Cr1 Fe5 In2 (I4/mmm, No. 139) by r2SCAN (remark: doubtful; without LO-TO splitting) => top optical phonon 253 cm-1
SrNiCuZn (R3m) by PBEsol (remark: without LO-TO splitting) => top optical phonon 248 cm-1
wurtzite zinc sulfide, initialized in the wurtzite phase by r2SCAN (remark: without LO-TO splitting) => top optical phonon 339 cm-1; vs measured: ZnS (F-43m): highest zone-centre phonon = 277 cm⁻¹ (Raman scattering at room temperature)
Cu3 V1 (P6$_{3}$/mmc, No. 194) by PBEsol (remark: not the ground state; without LO-TO splitting) => top optical phonon 276 cm-1
Ni7 Ti1 (P$\bar{6}$m2, No. 187) by r2SCAN (remark: doubtful; without LO-TO splitting) => top optical phonon 292 cm-1
Zn4HgO5 (C2/m) by SevenNet-0 (machine-learned potential) (remark: without LO-TO splitting) => top optical phonon 505 cm-1
Cu1 Fe1 Pd6 (P4/mmm, No. 123) by r2SCAN (remark: without LO-TO splitting) => top optical phonon 227 cm-1
Au1 Cs2 Cu1 Te2 (C2/m, No. 12) by PET-OMat-S+D3(BJ) (machine-learned potential) (remark: without LO-TO splitting) => top optical phonon 260 cm-1